formula	symmetry	system	functional	volume [Å³ per atom]	measured
MoN2Zr	No. 166	pressurized to 20 GPa	DFT (PBEsol)	10	-
N6NbTa5	No. 8	under biaxial strain of +0.5% in the (010) plane	DFT (r2SCAN)	12	-
Fe2MgP	No. 62	-	DFT (PBE)	13	-
LaTaO4	P-4m2	-	DFT (PBEsol)	12	LaTaO4 (Cmc21): volume = 13.70 Å³/atom (diffraction)